## Zr6IrBiSb (P-62c)
DFT-r2SCAN results
volume: 22.3 Å³ per atom

## sodium zinc aluminum selenide NaZn2AlSe4 (#39)
DFT-PBEsol results
volume: 24.4 Å³ per atom

## Al4PAsSb2 (I-42m)
MACE-MPA-0 (machine-learned potential) results
volume: 25.5 Å³ per atom

## GeSi3C3Sn (#156), uniaxial strain ε = -3% along [0001]
rMS-RPBEl results
volume: 14.0 Å³ per atom

## Ac2HfN2Te2 (I4/mmm)
DFT-PBEsol results
volume: 23.0 Å³ per atom

## ZnSb2Te (R3m)
BEEF-vdW results
volume: 33.5 Å³ per atom

## Hf5S3Se6Te (#156)
r2SCAN+rVV10 results
volume: 24.8 Å³ per atom

## CaAs (P63/mmc), started as wurtzite
PET-MAD-S 1.6 (machine-learned potential) results
volume: 33.1 Å³ per atom
lab value: CaAs (P-62m): volume 26.39 Å³/atom (diffraction)

## intermetallic RhPtAl2 (#123)
DFT (LDA) results
volume: 13.5 Å³ per atom

## yttrium molybdenum oxide Y5Mo2O12 (#12), uniaxial strain ε = +1.5% along [100]
DFT-PBEsol results
volume: 13.0 Å³ per atom
lab value: unstrained Y5Mo2O12 (C2/m): volume 13.10 Å³/atom (diffraction)

## MgPb4SSe4 (I4/m), +1% biaxial strain in the (001) plane
DFT-HSE06 results
volume: 27.7 Å³ per atom

## yttrium iron cobalt germanide Y2FeCoGe4 (#5), +1.5% isotropic strain within the (001) plane
DFT-r2SCAN results
volume: 17.9 Å³ per atom